Simulation summary

Within r²SCAN, GaRhCoMn [F-43m, no. 216] is found to have a magnetic moment of 0.00 μB per atom. Experimentally, GaRhCoMn (alloy, Fm-3m) has a saturation moment per atom of 0.8475 μB (5 K, SQUID magnetometry).
Within r2SCAN+U+rVV10, AlScMnO<sub>4</sub> [R3m, no. 160] is found to have a magnetic moment of 0.00 μB per atom.
RbClO<sub>3</sub> (rubidium chlorate) [R3m, no. 160] was studied in r²SCAN, where its magnetic moment equals 0.00 μB per atom.
In<sub>7</sub>Ni<sub>8</sub>Co [Cm, no. 8] was studied in r²SCAN (remark: the magnetic order is undecided), where its magnetic moment equals 0.12 μB per atom.
UO<sub>2</sub>Cl<sub>2</sub> (uranyl dichloride) [I4/mmm, no. 139] was studied in r2SCAN+rVV10, where its magnetic moment equals 0.00 μB per atom.
VUKO<sub>6</sub> [Cmme, no. 67] was studied in r2SCANh, where its magnetic moment equals 0.00 μB per atom.
Ba<sub>4</sub>NAt<sub>4</sub>Cl [I222, no. 23] was studied in r2SCAN+rVV10, where its magnetic moment equals 0.00 μB per atom.
sodium cobalt oxide (Na₂CoO₃) [Cmcm, #63] was studied in r²SCAN, where its magnetic moment equals 0.00 μB per atom.
LuLiO<sub>2</sub> [R-3m, no. 166] was studied in HSE, where its magnetic moment equals 0.00 μB per atom.
tetragonal lanthanum oxide fluoride was studied in HSE, where its magnetic moment equals 0.00 μB per atom.
Fe<sub>4</sub>Ag<sub>2</sub>S<sub>7</sub> [C2, no. 5] was studied in r²SCAN, where its magnetic moment equals 0.00 μB per atom.
Within GGA-PBEsol, RbAlMo<sub>2</sub>O<sub>8</sub> (rubidium aluminium molybdate) [C2/m, no. 12] is found to have a magnetic moment of 0.00 μB per atom.